Computed values

| Crystal | Space group | Theory | Remark | Calculated band gap [eV] | observed |
|---|---|---|---|---|---|
| C2H2F3KO4S | P21/c | HSE06 | - | 7.75 | - |
| (NO)(BrOF4) | Pnma | HSE06 | - | 4.21 | - |
| LaIrZnGe2 | I-4m2 | HSE06 | - | 0.00 | - |
| CuCo(SO4)2 | P2_1/c | HSE06 | - | 3.21 | - |
| Mg2HfZr3N6 | C2/m | HSE06 | - | 0.00 | - |
| KPb | I4_1/acd | HSE06 | - | 0.76 | - |
| Sr3Mg3Ga2 | Pnma | r2SCAN | - | 0.00 | - |
| KPb2CeBr8 | P2/m | HSE06 | - | 3.92 | - |
| Rb2KDyF6 | P2_1/c | r2SCAN | 4f levels left out | 7.31 | - |
| BaRhAs2 | Fmm2 | r2SCAN | - | 0.00 | - |
| Ba3GeO | I4/mcm | HSE06 | - | 0.32 | Ba3GeO (orthorhombic inverse perovskite, Pnma): band gap 0.58 eV (ceramic, 300 K, diffuse reflectance) |
| Gd3SbO3 | C2/m | HSE06 | - | 1.13 | - |
| K3TmNb2O8 | P-3m1 | HSE06 | 4f levels left out | 5.98 | - |
| BaIr2F12 | P-1 | HSE06 | - | 2.04 | - |
| β-Bi2O3 | - | HSE06 | - | 2.68 | band gap 2.58 eV (β, indirect) |
| Ca8NiZn2 | C2/m | r2SCAN | - | 0.00 | - |